{"formula": "zinc blende CdTe", "xc": "MACE-MPA-0 (machine-learned potential)", "atomic volume [Å^3/atom]": 36.8, "experiment": "volume 34.01 Å³/atom (diffraction)"}
{"formula": "Hg4TeSe3", "sg": "P-43m", "xc": "r2SCAN+D3(BJ)-ATM", "atomic volume [Å^3/atom]": 30.6}
{"formula": "orthorhombic As2Ga8N5P", "sg": "Imm2", "xc": "DFT (PBEsol)", "atomic volume [Å^3/atom]": 14.9}
{"formula": "cubic As2Mg3", "sg": "Pn-3m", "xc": "DFT (r2SCAN)", "atomic volume [Å^3/atom]": 23.4, "experiment": "volume 22.70 Å³/atom (diffraction)"}
{"formula": "InGaAlP3", "sg": "Cm", "xc": "DFT (PBE)", "atomic volume [Å^3/atom]": 22.5}
{"formula": "perovskite O3SnSr", "sg": "Pnma", "xc": "rigid-ion Morse (force field)", "atomic volume [Å^3/atom]": 13.4, "experiment": "volume 13.07 Å³/atom (diffraction)"}
{"formula": "trigonal Al3Co2Ni", "sg": "P-3m1", "xc": "PET-OMat-S (machine-learned potential)", "atomic volume [Å^3/atom]": 11.8}
{"formula": "CsRbPtI6", "sg": "F-43m", "xc": "SevenNet-0+D3(BJ) (machine-learned potential)", "atomic volume [Å^3/atom]": 39.2}
{"formula": "HfCoNiSi2", "sg": "I-4m2", "xc": "DFT (PBEsol)", "atomic volume [Å^3/atom]": 13.1}
{"formula": "rhombohedral As2GeZn", "sg": "R3m", "xc": "DFT (PBEsol)", "atomic volume [Å^3/atom]": 22.6, "experiment": "As2GeZn (I-42d): volume 22.40 Å³/atom (diffraction)"}
{"formula": "BaGeF6", "sg": "R-3m", "xc": "PBE+D3", "atomic volume [Å^3/atom]": 14.6, "experiment": "volume 13.63 Å³/atom (diffraction)"}
{"formula": "hexagonal MoN", "sg": "P6_3/mmc", "xc": "SevenNet-l3i5 (machine-learned potential)", "atomic volume [Å^3/atom]": 10.2, "experiment": "MoN (P63mc): volume 10.01 Å³/atom (diffraction)"}
{"formula": "monoclinic Ge4PbSiSn2", "sg": "Pm", "xc": "GFN1-xTB (tight binding)", "atomic volume [Å^3/atom]": 27.7}
{"formula": "hexagonal BiPd", "sg": "P6_3/mmc", "xc": "PET-MAD-S 1.6 (machine-learned potential)", "atomic volume [Å^3/atom]": 22.6, "experiment": "volume 22.04 Å³/atom (diffraction)"}
{"formula": "tetragonal As2MgP4Zn2", "sg": "P-42m", "xc": "DFT-LDA", "atomic volume [Å^3/atom]": 20.3}
{"formula": "ε-CoSi", "xc": "PET-OMat-S (machine-learned potential)", "atomic volume [Å^3/atom]": 10.9}
{"formula": "rhombohedral Al2GaInO6", "sg": "R3", "xc": "DFT (PBE)", "atomic volume [Å^3/atom]": 10.0}
{"formula": "rhombohedral ordered Cd0.5Zn0.5Se", "sg": "R3m", "xc": "PET-OMat-S (machine-learned potential)", "atomic volume [Å^3/atom]": 26.7}
{"formula": "Cd4Se3S", "sg": "P-43m", "xc": "PET-OMat-S+D3(BJ) (machine-learned potential)", "atomic volume [Å^3/atom]": 27.8}
{"formula": "hexagonal AsCo3Mn3P2", "sg": "P-62m", "xc": "DFT (PBE)", "atomic volume [Å^3/atom]": 11.9}
{"formula": "Mo8MnCoPt2Ni4", "sg": "I4/mmm", "xc": "DFT (r2SCAN)", "atomic volume [Å^3/atom]": 13.5}
{"formula": "monoclinic C4GeSi5Sn2", "sg": "Pm", "xc": "DFT (r2SCAN)", "atomic volume [Å^3/atom]": 15.0}
{"formula": "zinc blende HgSe", "sg": "F-43m", "xc": "AM05", "atomic volume [Å^3/atom]": 30.2, "experiment": "volume 28.07 Å³/atom (diffraction)"}
{"formula": "monoclinic AsPSe10Ti2Tl2", "sg": "Cm", "xc": "AM05", "atomic volume [Å^3/atom]": 29.1}
{"formula": "alpha-O5V2", "sg": "Pmmn", "xc": "r2SCAN+rVV10", "atomic volume [Å^3/atom]": 12.3, "experiment": "volume 12.80 Å³/atom (292 K, diffraction)"}
{"formula": "TlAsCl4", "sg": "Cmmm", "xc": "DFT (PBEsol)", "atomic volume [Å^3/atom]": 29.5}
{"formula": "hcp Pd", "sg": "P63/mmc", "xc": "DFT (PBEsol)", "atomic volume [Å^3/atom]": 14.7, "experiment": "Pd (Fm-3m): volume 14.75 Å³/atom (diffraction)"}
{"formula": "tetragonal C3Hf2Ta", "sg": "I4/mmm", "xc": "DFT (PBE)", "atomic volume [Å^3/atom]": 12.1}
{"formula": "rhombohedral ordered CoSi0.25Ge0.75", "sg": "R3", "xc": "DFT (r2SCAN)", "atomic volume [Å^3/atom]": 11.6}
{"formula": "wurtzite AlN", "sg": "P63mc", "xc": "SevenNet-0 (machine-learned potential)", "atomic volume [Å^3/atom]": 10.6, "experiment": "volume 10.43 Å³/atom (diffraction)"}
{"formula": "orthorhombic ordered Sn0.5Si0.5O2", "sg": "Cmmm", "xc": "DFT (PBE)", "atomic volume [Å^3/atom]": 10.2}
{"formula": "Pd4Ag5Sn3", "sg": "P3m1", "xc": "MACE-MPA-0 (machine-learned potential)", "atomic volume [Å^3/atom]": 18.0}